First-principles data

At the PBEsol level, trigonal Zn3CdMg2Se6 [P3m1] (-0.5% biaxial strain in the (11-20) plane) shows a mh* (harmonic average over directions) of 0.384 m_e, an E_strained − E_unstrained of 0.404 meV per atom and an average in-plane stress (tensile positive) of -0.447 GPa. According to PBE+U, orthorhombic FeCu3Cs2O4 [Ibam] has a heat of formation of -1.0 eV atom⁻¹. At the PBEsol level, trigonal AlGa7N8 [P3m1] shows a cell length a of 3.173 Å, a c-axis lattice parameter of 20.65 Å, a theoretical density of 5.786 g/cc, a mean distance to the closest neighbouring atom of 1.934 Å, a d_min(Al–first shell) of 1.895 Å and a d_max from Al to its first coordination shell of 1.919 Å. At the PBEsol level, WMo2N3 [P63/mmc] (-1.6% biaxial strain in the (0001) plane) shows an atomic volume of 10 Å³ per atom. At the LDA level, WVSeTe3 [P3m1] shows a DOS within ~0.2 eV of EF of 0.406 states/eV per atom, a spin polarisation near the Fermi level of -32.61 % and a highest spin magnetic moment among all atomic sites of 0.663 μ_B. At the PBE level, rhombohedral TaBiCd2O6 [R-3] (-1% biaxial strain in the (0001) plane) shows a cell length a of 5.762 Å, a c-axis lattice parameter of 14.68 Å, a theoretical density of 8.389 g/cc, a mean distance to the closest neighbouring atom of 2.086 Å, a d_min(Bi–first shell) of 2.369 Å and a d_max from Bi to its first coordination shell of 2.369 Å. At the CHGNet 0.3.0 (machine-learned potential) level, BiMn2ScO6 [R3] shows an atomic volume of 12 Å³ per atom. At the PBE level, orthorhombic Rb2Se5 [P212121] shows an atomic volume of 36 Å³ per atom. Experiment gives it a volume of 32.22 Å³/atom (diffraction). At the PBEsol level, monoclinic PtNiFe2B4 [Pm] shows an atomic volume of 8 Å³ per atom. At the PBEsol level, Cr2Nb2C3 [I4/mmm] shows a DOS within ~0.2 eV of EF of 0.898 states/eV per atom, a spin polarisation near the Fermi level of 25.26 % and a highest spin magnetic moment among all atomic sites of 0.572 μ_B. At the RPBE+U level, tetragonal AlRuLa2O6 [P4/mmm] (at 3 GPa) shows a magnetic moment of 0.1 μ_B/atom. According to HSE06@PBE, monoclinic Mg2SiGeN4 [Pc] has a computed band-gap energy of 4.8 eV. At the MACE-MPA-0 (machine-learned potential) level, orthorhombic Zr2HfSiO8 [Pmm2] shows a lowest zone-centre optic mode frequency (negative when imaginary) of -222.1 cm^-1. At the PBE level, A15 OsNb3 [Pm-3n] shows a cell length a of 5.157 Å, a theoretical density of 11.35 g/cc, a mean distance to the closest neighbouring atom of 2.655 Å, a d_min(Os–first shell) of 2.883 Å and a d_max from Os to its first coordination shell of 2.883 Å. Experimentally, it has a = 5.14 Å (experimental value quoted from earlier compilations) and a density of 11.59 g/cm³. At the vdW-DF-cx level, monoclinic Pd2Pt2GeSi3 [Pm] (-2.4% biaxial strain in the (001) plane) shows a DOS within ~0.2 eV of EF of 0.303 states/eV per atom. At the PBE level, rhombohedral AlGa2InO6 [R3] (R3 order with 46% unlike pairs) (remark: doubtful: it includes the strain energy of another functional's geometry) shows a relative energy vs. the R3 ordering with 54% heteroatomic pairs of 9.397 meV per atom. At the PBEsol level, hexagonal BiMg [P-6m2] (+2% biaxial strain in the (0001) plane) (remark: without LO-TO splitting) shows an ω_max(Γ) of 205 cm^-1. According to PBE, Cs2RbYCl6 [Fm-3m] (remark: doubtful) has a mh* (harmonic average over directions) of 3.030 m_e. At the PBE level, rock-salt sodium bromide shows a computed band-gap energy of 4.1 eV. In experiments on it, the band gap is 7.1 eV. At the PBE+U level, triclinic Nb2CoCa3O9 [P1] shows a cell length a of 5.573 Å, a unit cell dimension b of 5.620 Å and a c-axis lattice parameter of 6.937 Å. At the PBE level, orthorhombic VTi2WSi4 [Pmm2] (-0.75% biaxial strain in the (001) plane) shows a cell length a of 3.100 Å, a unit cell dimension b of 7.830 Å, a c-axis lattice parameter of 4.742 Å, a theoretical density of 6.389 g/cc, a mean distance to the closest neighbouring atom of 2.559 Å and a d_min(Si–first shell) of 2.518 Å. According to optB88-vdW, trigonal Sn4ZrS8Se2 [P3m1] has a computed band-gap energy of 0.5 eV. According to PET-OMAD-S+D3(BJ) (machine-learned potential), BaAg2S2 [P-3m1] has a heat of formation of -1.0 eV atom⁻¹. According to rev-vdW-DF2, YbGePBr [R3m] (remark: 4f levels left out) has a computed band-gap energy of 1.0 eV. At the PBEsol+D3(BJ) level, trigonal magnesium germanium nitride [P3m1] shows an atomic volume of 12 Å³ per atom. According to r²SCAN, tetragonal Ag3PTe4 [I-42m] has a heat of formation of 0.0 eV atom⁻¹. According to PET-OMat-S (machine-learned potential), tetragonal SnSi2C3 [I-4m2] has a lowest zone-centre optic mode frequency (negative when imaginary) of 182.2 cm^-1. At the PET-OMat-S (machine-learned potential) level, tetragonal MoHfO5 [I4mm] (at 5 GPa) shows an atomic volume of 19 Å³ per atom. At the GFN1-xTB (tight binding) level, rhombohedral SnSi4Ge5 [R3m] (-2% biaxial strain in the (0001) plane) shows a DOS within ~0.2 eV of EF of 0.089 states/eV per atom, an E_strained − E_unstrained of 8.765 meV per atom and an average in-plane stress (tensile positive) of -2.914 GPa. According to PBEsol, rutile WO2 [P42/mnm] has a DOS within ~0.2 eV of EF of 0.296 states/eV per atom. According to MACE-MPA-0 (machine-learned potential), hexagonal MgKBO3 [P63/mmc] has an atomic volume of 11 Å³ per atom. Experiment gives MgKBO3 (P213) a volume of 13.30 Å³/atom (295 K, diffraction). According to PBE, orthorhombic CoMnB2 [Pmn21] (+0.8% uniaxial strain along [100]) has an atomic volume of 8 Å³ per atom.